{"formula": "orthorhombic calcium metatantalate", "sg": "Pmmn, No. 59", "measured": "CaTa2O6 (phase not stated): band gap 4.0 eV", "xc": "HSE06", "calculated band gap [eV]": 4.76}
{"formula": "hexagonal Mg3Au", "sg": "P63/mmc, No. 194", "xc": "r²SCAN", "calculated band gap [eV]": 0.00}
{"formula": "trigonal BiAlIrO6", "sg": "P312, No. 149", "xc": "HSE06", "calculated band gap [eV]": 0.87}
{"formula": "tetragonal Cu2ZnI4", "sg": "P-42m, No. 111", "measured": "Cu2ZnI4 (I-42m): band gap 3.1 eV (film, optical absorption)", "xc": "HSE06", "calculated band gap [eV]": 2.78}
{"formula": "rhombohedral PdReCl6", "sg": "R-3, No. 148", "xc": "r²SCAN+rVV10", "calculated band gap [eV]": 0.35}
{"formula": "orthorhombic ordered In0.75Ga0.25Br", "sg": "Pmma, No. 51", "xc": "r²SCAN+rVV10", "calculated band gap [eV]": 1.22}
{"formula": "tetragonal Tb3Os", "sg": "P42/nbc, No. 133", "case": "non-spin-polarized", "xc": "r²SCAN", "remark": "4f levels left out", "calculated band gap [eV]": 0.00}
{"formula": "AcCuSe2", "sg": "P21/c", "xc": "r²SCAN", "calculated band gap [eV]": 1.21}
{"formula": "HgBrF", "sg": "P4/nmm", "xc": "HSE06", "calculated band gap [eV]": 1.55}
{"formula": "Na2CdO2", "sg": "P21/c", "xc": "HSE06", "calculated band gap [eV]": 2.06}
{"formula": "stannite-type Cu2HgSnSe4", "measured": "band gap 0.17 eV (tetragonal)", "xc": "HSE06", "calculated band gap [eV]": 0.32}
{"formula": "CsPbBr3", "sg": "Cmcm", "xc": "HSEsol", "calculated band gap [eV]": 4.13}